Calculated properties

## trigonal GeSi5 [P3m1]
WC results
remark: doubtful: it includes the strain energy of another functional's geometry
heat of formation: 0.01 eV per atom

## M'-YTaO4 [P2/c], (010) surface, 16.6 Å film
PBE0@PBE results
theoretical minimum direct band gap: 6.889 eV
measured: bulk YTaO4 (C2/c): optical gap 5.0 eV (single crystal, absorption edge from Tauc plots of polarized transmittance)

## monoclinic HgPd2Pt [C2/m]
MACE-MPA-0 (machine-learned potential) results
heat of formation: -0.05 eV per atom

## hexagonal AuPt [P-6m2], (11-20) surface plane, 8.3 Å film
MACE-MPA-0 (machine-learned potential) results
surface energy per unit area: 1.33 J m⁻²

## orthorhombic TiHfSnSr3O9 [Amm2]
PBE results
average volume per atom: 13.5 Å^3/atom

## monoclinic NbTa2Hf2CN4 [Cm]
PBEsol results
average DOS within approximately ±0.4 eV of the Fermi level: 0.332 states/eV per atom

## monoclinic PdSeS [P21/c], (001) surface plane, 5.7 Å film
PBEsol results
surface energy per unit area: 0.69 J m⁻²

## orthorhombic SnPb [Pmma], (100) surface plane, 9.5 Å film
PBEsol results
surface energy per unit area: 0.46 J m⁻²